With DFT-r2SCAN, we obtain for EuPdH3 [Pm-3m] a volume of 10.9 Å³ per atom. When EuPdH3 (Pm-3m) is measured, the volume is 10.98 Å³/atom (diffraction). Calculations on Ag2CuNbTe4 [P-42m] with an optimally tuned hybrid with spin-orbit coupling yield a calculated band gap of 1.60 eV. With DFT-r2SCAN, we obtain for tetragonal MnFe$_2$Co$_3$ [No. 123] a density of 8.25 g/cm³, an energy above competing phases of 2 meV/atom, a cohesive energy of 4.68 eV/atom and a states at Fermi level of 0.15 per eV per atom. With r²SCAN+rVV10, we obtain for Bi16O25 [I-42m] a volume of 16.2 Å³ per atom. Calculations on tetragonal InAsS$_4$ [No. 82] with DFT-r2SCAN yield a formation energy of -0.31 eV per atom. Calculations on monoclinic Mn$_2$O(BO$_3$) [No. 14] with r²SCAN+U yield a net magnetic moment of 0.00 μB per atom. Calculations on NbVO5 [Pnma] with DD-r²SCANH with spin-orbit coupling yield an excess of the least direct gap over the band gap by DD-r2SCANH of 0.04 eV. With DFT-r2SCAN, we obtain for the epsilon-Co$_3$N (10$\bar{1}$0) surface a surface energy of 1.81 J/m². Calculations on cubic Y$_3$Ni$_6$Al$_2$ [No. 229] with DFT-r2SCAN yield a formation energy of -0.53 eV per atom. Calculations on rhombohedral Sn$_2$Te$_3$ [No. 166] with optB86b-vdW yield a density of 6.53 g/cm³, an energy above competing phases of 30 meV/atom and a states at Fermi level of 0.49 per eV per atom. Calculations on orthorhombic TiRuAs [No. 46] with the RPA on formation and cohesion (on r²SCAN's orbitals) yield a cohesive energy by the RPA of 5.42 eV per atom. Calculations on V3Ni [Pm-3n] with a calculation of the electrons' pair interaction (RPA screening on LDA's bands) yield a screened Coulomb repulsion μ of 0.38.